lithium chromium oxide [No. 12] by DFT-PBEsol => calculated band-gap energy 1.2 eV
HfSiC2 [P3m1] by GW (G₀W₀@PBE) => calculated band-gap energy 1.6 eV
ordered MoS₁.₅Se₀.₅ [No. 164] by optB86b-vdW => calculated band-gap energy 0.4 eV; vs expt.: MoS1.5Se0.5 (alloy, P63/mmc): optical gap 1.79 eV (1 layer, photoluminescence)
Ba₂NI [No. 166] by DFT-PBEsol => calculated band-gap energy 1.0 eV
wurtzite CdTe [P63mc] by HSE06+D3(BJ) (remark: doubtful: differences from other cells or methods may come from unequal k-meshes, smearings or other settings) => calculated band-gap energy 1.6 eV; vs expt.: CdTe (wurtzite, P63mc): band gap 1.53 eV (nanostructure, micro-photoluminescence)
anatase titanium dioxide by HSEsol => calculated band-gap energy 3.6 eV; vs expt.: band gap 3.2 eV (anatase)
ordered MoS₀.₅Se₀.₂₅Te₁.₂₅ [No. 6] by DFT-HSE06 => calculated band-gap energy 1.0 eV
ordered W₀.₇₅Mo₀.₂₅Ge₀.₂₅Si₁.₇₅ [No. 8], +1.2% biaxial strain parallel to (001) by DFT (LDA) => calculated band-gap energy 0.0 eV
Ba₂BiTaO₆ [No. 25], +3% biaxial strain parallel to (001) by DFT-PBE => calculated band-gap energy 2.0 eV; vs expt.: Ba2BiTaO6 (R-3): band gap 3.2 eV (film, 40 nm, optical absorption)
Ba₂InPO₆ [No. 123] by HSEsol => calculated band-gap energy 1.4 eV
ordered In₀.₂₅Ga₀.₂₅Al₀.₅Sb [No. 8], +1% uniaxial deformation along [001] by DFT-PBEsol => calculated band-gap energy 0.3 eV
GaBNAs [No. 187], in the AlBNAs lattice by PBE+D4 => calculated band-gap energy 0.0 eV
ScYO₃ [No. 161] by DFT-PBEsol => calculated band-gap energy 4.6 eV; vs expt.: ScYO3 (phase not stated): band gap 5.8 eV (film, co-sputtered on Ge)
ordered W₀.₅Mo₀.₅S₂, two-dimensional crystal, strained +1.5% along both in-plane axes by HSEsol => calculated band-gap energy 2.1 eV
LiC [No. 71], +2.4% biaxial strain parallel to (001) by HSE06@PBE => calculated band-gap energy 4.6 eV
Cs4SnS4 [P-43m] by rSCAN => calculated band-gap energy 2.6 eV
goethite (HFeO₂) [No. 62], +1.5% uniaxial deformation along [100] by r2SCAN+rVV10 => calculated band-gap energy 1.4 eV
ordered Sn₀.₅Ge₀.₅ [No. 12], +3% biaxial strain parallel to (010) by DFT-PBEsol => calculated band-gap energy 0.0 eV
Ge3Si3N8 [Imm2], -3% uniaxial strain along [100] by r2SCAN+D3(BJ) => calculated band-gap energy 2.8 eV
ordered Mg₀.₅Zn₀.₅O [No. 8] by PBEsol+D3(BJ) => calculated band-gap energy 2.0 eV; vs expt.: Mg0.5Zn0.5O (alloy, P63mc): band gap 4.5 eV (film)
W₂MoGe₃Si₃ [No. 8], -1.5% uniaxial deformation along [001] by DFT-PBE => calculated band-gap energy 0.0 eV
strontium titanate [No. 99] by GW (G₀W₀@PBE) => calculated band-gap energy 3.4 eV; vs expt.: SrTiO3 (cubic perovskite, Pm-3m): band gap 3.25 eV
cubic BaTiO3 [Pm-3m] by TPSS => calculated band-gap energy 1.8 eV; vs expt.: band gap 3.41 eV (thermal gap from high-temperature equilibrium conductivity (above 600 C), conductivity minimum vs PO2)
GeSi₅ [No. 51], -2.4% uniaxial deformation along [010], cell otherwise fixed by DFT-PBE (remark: doubtful: the k-points may have missed a band edge, or a crossing of bands) => calculated band-gap energy 0.4 eV
SrCaNCl [No. 160], +2.4% biaxial strain parallel to (0001) by HSE06@PBE => calculated band-gap energy 3.2 eV
MgGe2SnO5 [P3m1] by DFT (LDA) (remark: doubtful: it relaxed to a cell whose proportions differ from the given one's by over 8%) => calculated band-gap energy 0.2 eV
beta-quartz germanium dioxide [No. 180], at 4 GPa by PBE0@PBE => calculated band-gap energy 6.2 eV; vs expt.: GeO2 (rutile, P42/mnm) at ambient pressure: band gap 4.68 eV
wurtzite gallium antimonide, -2.4% uniaxial deformation along [112̄0] by DFT-r2SCAN => calculated band-gap energy 0.3 eV; vs expt.: GaSb (P63mc): band gap 0.84 eV (nanostructure, monochromated valence EELS onset)
ordered In₀.₂₅Al₀.₇₅N [No. 156], -3.6% uniaxial deformation along [0001], cell otherwise fixed by HSE06@PBE => calculated band-gap energy 2.9 eV
CrTi2HfN4 [Pmmm], -2% biaxial strain in the (001) plane by DFT-PBE => calculated band-gap energy 0.0 eV
ordered Cd₀.₅Hg₀.₅Se₀.₅Te₀.₅ [No. 25], shear strain of +5.4% between the [001] and [010] directions by DFT-HSE06 (remark: doubtful: the step to a band edge, which was taken from another method's bands, may not hold here) => calculated band-gap energy 0.2 eV
GeGaSb₃Te₇ [No. 156] by DFT-PBE => calculated band-gap energy 0.0 eV